Simulation summary

## CaSeO2 (No. 2)
optB86b-vdW results
formation enthalpy: -1.90 eV/atom

## LaAlSi (No. 109)
DFT-r2SCAN results
formation enthalpy: -0.74 eV/atom

## Cd4Al6O12S (I-43m), temperature: 300
DFT-r2SCAN results
four-phonon scattering fraction for heat-carrying modes at 300 K from the Boltzmann transport equation with r2SCAN: 8 %

## BaIrSi (P213)
PBEsol with the coupling to phonons results
Sommerfeld coefficient: 11.67 mJ/(mol K²)

## AuSbS (No. 29)
DFT-HSE06 results
calculated Eg (direct): 0.91 eV

## Tl2Se2Br (No. 139)
r2SCAN+rVV10 results
calculated energy gap: 0.00 eV

## MoO3 (Pc)
DFT-r2SCAN results
electronic contribution to the dielectric constant: 5.24
lowest optical phonon frequency ω_opt(Γ): 65 cm⁻¹
highest zone-centre phonon wavenumber with the longitudinal-optical (LO) correction: 1023 cm⁻¹
average frequency of the IR-active modes: 104 cm⁻¹
experiment: MoO3 (Pnma): electronic permittivity = 5.31

## FePS (No. 14)
DFT-r2SCAN results
formation enthalpy: -0.50 eV/atom

## V5NiGe2 (No. 140)
DFT-r2SCAN results
largest site-resolved magnetic moment: 1.04 Bohr magnetons
magnetic polarization J: 0.00 T
unsigned degree of spin polarisation at EF: 0.0 %
min(E_non-FM) − EFM: -20 meV per magnetic atom

## LaOs3Al2 (P6/mmm)
DFT-PBE results
mean atomic volume: 17.9 Å³/atom

## LiAuTe (F-43m)
r2SCAN+rVV10 results
density ρ: 8.36 g/cm³
cohesive energy: 3.23 eV/atom
total DOS at the Fermi energy: 0.007 per eV per atom

## CsNbMoO6 (No. 9), ISPIN = 1
DFT-r2SCAN results
formation enthalpy: -2.53 eV/atom

## KNa2Li(SO4)2 (No. 15)
DFT-r2SCAN results
electronic contribution to the dielectric constant: 2.34
lowest optical phonon frequency: -94 cm⁻¹
highest zone-centre phonon wavenumber with the longitudinal-optical (LO) correction: 1252 cm⁻¹

## AlSiSe (R-3m)
r2SCAN+rVV10 results
mean atomic volume: 23.4 Å³/atom

## Cs2B4O7 (P-1)
DFT-HSE06 results
calculated Eg (direct): 6.09 eV

## Na5As2H (No. 160)
DFT-r2SCAN results
calculated EP at the smallest direct gap: 3.63 eV
calculated optical absorption edge minus bandgap: 0.06 eV

## LaOs2Al2B (No. 123)
DFT-r2SCAN results
mean atomic volume: 16.9 Å³/atom

## low-cristobalite gallium phosphate
r2SCAN+rVV10 results
calculated energy gap: 5.30 eV
experiment: GaPO4 (P3121): band gap = 7.1 eV

## CaTi2N3 (No. 164)
anisotropic Eliashberg theory in r2SCAN results
superconducting transition temperature from anisotropic Eliashberg theory with the r2SCAN functional: 12.2 K

## InSn2I5 (No. 140)
r2SCAN+rVV10 results
mean atomic volume: 36.6 Å³/atom

## CaPr2Cu4P4 (No. 164)
DFT-r2SCAN results
density ρ: 5.68 g/cm³
energy above the convex hull of competing phases: 12 meV atom⁻¹
total DOS at the Fermi energy: 0.08 per eV per atom

## KAlTiO4 (No. 34)
DFT-PBEsol results
formation enthalpy: -2.84 eV/atom

## Li2In3 (No. 141)
DFT-r2SCAN results
minimum principal-axis plasma energy ħω_p,min: 4.91 eV
solar absorptance of a flat surface: 43 %
Q_LSP (−ε′/ε″) at 532 nm: 0.00
reflectance at 532 nm: 47 %
T_vis (daylight, 10 nm thick film): 29 %
variation of reflectance R with polarisation at 532 nm: 5 points

## KGe3TaO9 (No. 188), gap: HSE06, wavelength: 589, thickness: 500
r2SCAN+rVV10 with independent particles and HSE06's gap results
spread in the absorption edge across light polarizations: 0.33 eV
optical absorption coefficient α at 589 nm: 0.00 per μm
maximum theoretical power conversion efficiency (PCE) of a solar absorber layer 500 nm thick: 0.0 %
independent-particle electronic dielectric constant: 2.94
νd: 42.8

## bismuth zinc titanate (No. 146)
DFT-HSE06 results
mean atomic volume: 12.9 Å³/atom

## RbCl3 (No. 205)
r2SCAN+rVV10 results
mean atomic volume: 31.3 Å³/atom

## KPt2Si2 (No. 129), wavelength: 633, thickness: 10
DFT-r2SCAN results
mean absorption cross section per unit volume of a small sphere in water at wavelengths from 400 to 700 nm: 27.3 μm² per μm³
mean absorption cross section per unit volume of a small sphere in water at wavelengths from 700 to 1350 nm: 4.7 μm² per μm³
avg. imaginary dielectric constant from band-to-band transitions (800–2500 nm): 39.3

## Ba3Ir4Si4 (I-43m)
DFT-PBEsol results
mean atomic volume: 20.4 Å³/atom

## RbLi2AcF6 (No. 123)
DFT-PBEsol results
mean atomic volume: 12.2 Å³/atom

## YPdSn (P63mc)
DFT-r2SCAN results
density ρ: 7.78 g/cm³
cohesive energy: 4.77 eV/atom
total DOS at the Fermi energy: 0.678 per eV per atom

## cubic CaZrF6 (Fm-3m), temperature: 300
PET-MAD, anharmonic (SCPH), on a structure that the potential relaxed and DFT didn't results
static frequency of the softest supercell mode at 300 K from SCPH with an MLIP: 25 cm⁻¹
static frequency of the softest cell-doubling mode at 300 K (SCPH, machine-learned potential): 25 cm⁻¹
degree of anharmonicity σ at 300 K from SCPH with a machine-learning potential: 0.30
MLIP-based SCPH lattice vibrational free energy at 300 K: -0.2 meV atom⁻¹
SCPH stabilisation temperature with a machine-learned force field: 0.0 K

## La2Cu2O2SeS (No. 99)
HSE06, of the electrons alone, at long wavelengths results
Δn: 0.163
refractive index (RI): 2.489